DFT results

compound	space group	system	theory	remark	result	expt.
GaAl5SbAs5	P3m1	-	DFT (PBEsol)	-	shear modulus (VRH average) 36.43 GPa; VRH Young's modulus 92.61 GPa; single-crystal elastic constant C11 120.8 GPa; single-crystal elastic constant C12 45.61 GPa; single-crystal elastic constant C13 33.00 GPa	-
TlGaMgSe2Te2	C2	shear strain of +3% between the [001] and [010] directions	HSE06 hybrid DFT	-	calculated lowest direct bandgap 1.289 eV; elastic strain energy 1.660 meV/atom; tangential stress 0.572 GPa	-
BaCd3O4	Cmmm	-	MACE-MPA-0 (machine-learned potential)	-	formation energy -1.37 eV/atom	-
intermetallic Ir3Co	Pm-3m	-	r2SCAN meta-GGA	doubtful: a missing or small moment may come from starting with too little spin, or none; without LO-TO splitting	highest Γ-point phonon frequency 201 cm⁻¹	-
Fe2Sr2OSe2F2	I4/mmm	under 12 GPa pressure	PET-OMat-S (machine-learned potential)	without LO-TO splitting	highest Γ-point phonon frequency 544 cm⁻¹	-
barium magnesium aluminum arsenide Ba2MgAl2As4	C2/m	-	HLE17	-	me* 0.37 m₀	-
GeSi2	P-3m1	under 2 GPa pressure	PET-OMat-S (machine-learned potential)	-	volume per atom 20.9 Å³ per atom	-
Cu2ZnSiS4	Pc	+1.2% biaxial strain in the (100) plane	HSE06 hybrid DFT	-	calculated lowest direct bandgap 2.985 eV	unstrained Cu2ZnSiS4 (wurtz-stannite, Pmn21): smallest direct gap = 3.39 eV (single crystal, E perpendicular to c, extrapolated to 0 K, piezoreflectance)
zinc-blende CdSe	F-43m	-2% equibiaxial strain in (110)	DFT (PBEsol)	-	calculated lowest direct bandgap 0.439 eV	unstrained CdSe (zincblende, F-43m): band gap = 1.7 eV (300 K)
barium silver arsenide BaAg4As2	R-3m	-	HSE06 hybrid DFT	-	volume per atom 22.3 Å³ per atom	-
V2Os	P-3m1	-	DFT (PBEsol)	-	volume per atom 13.1 Å³ per atom	-
CsICl6	R-3m	-	r2SCAN meta-GGA	-	εs 8.2	-
yttrium aluminum oxide Y3AlO	Pm-3m	-	BEEF-vdW	-	volume per atom 21.3 Å³ per atom	-
intermetallic Ti3MnFe2	P4/mmm	-	DFT (PBEsol)	-	magnetic moment 0.06 μ_B/atom	-
In3AlN2PAs	P1	-	DFT (PBEsol)	without LO-TO splitting	highest Γ-point phonon frequency 644 cm⁻¹	-
intermetallic CaY2Pt2Au	I4mm	-	r2SCAN meta-GGA	-	density 10.18 g/cm³; ⟨dNN⟩ 2.978 Å; cell parameter a 4.962 Å; lattice parameter c 21.33 Å; mean bond length at the Au site for 13-fold coordination 3.226 Å; mean bond length at the Pt site for 13-fold coordination 3.216 Å	-
gallium aluminum nitride Ga4AlN5	I-4	-	DFT (PBEsol)	-	static refractive index n(0) averaged over directions 2.373; birefringence (ne − no) 0.000	-
Ba8CuAu3	C2/m	-	PET-MAD-S 1.6 (machine-learned potential)	-	polycrystalline shear wave velocity 1.321 km/s; Debye temperature from elastic constants 126.9 K	-
Rb3InP2	Ibam	-	HSE06 hybrid DFT	-	calculated lowest direct bandgap 1.267 eV	-
AlInPAs	P3m1	-	r2SCAN meta-GGA	-	volume per atom 24.3 Å³ per atom	-
rubidium vanadium iodide RbVI3	P6_3/mmc	-	PBEsol+DMFT	not the ground state	calculated bandgap energy 2.49 eV	-
intermetallic Pt2Cu3	R-3m	-	r2SCAN meta-GGA	-	min. optical phonon freq. at Γ (imag. as negative) 45.98 cm⁻¹	-
Ca2ICl3	Cm	-	evGW@r2SCAN	-	calculated bandgap energy 7.49 eV	-
intermetallic FeIr4	I4/m	-	SOGGA	not the ground state	magnetic moment 0.51 μ_B/atom	-
In2Al2SbAs3	P-4m2	-	DD-r2SCANH	-	calculated bandgap energy 1.22 eV	-
intermetallic Ti2Ga	Cmcm	-	r2SCAN meta-GGA	-	formation energy -0.40 eV/atom	Ti2Ga (P63/mmc): formation enthalpy = -117 kJ/mol (give or take 0.015, by high-temperature direct synthesis calorimetry)
Sc2TeS	P63/mmc	-1.2% biaxial strain in the (0001) plane	MACE-MPA-0 (machine-learned potential)	-	volume per atom 20.9 Å³ per atom	-
magnesium zirconium nitride MgZr3N	Pmmm	-1.2% equibiaxial strain in (100)	PET-OMAD-S (machine-learned potential)	without LO-TO splitting	highest Γ-point phonon frequency 576 cm⁻¹	-
SbRh3	Pm-3m	-	OFR2	-	electronic density of states near the Fermi level (within about 0.2 eV) 0.534 states/eV per atom; Fermi-surface average of vF 3.352 10⁵ m/s	-
Cd3MgSeTe2S	Pm	-	HSE06 hybrid DFT	-	formation energy -0.79 eV/atom	-
MoMgSrCaO6	F-43m	-	r2SCANh	-	calculated lowest direct bandgap 3.297 eV	-
intermetallic Nb4V3WAl4	P2/m	-	DFT (PBEsol)	-	bulk elastic modulus 179 GPa	-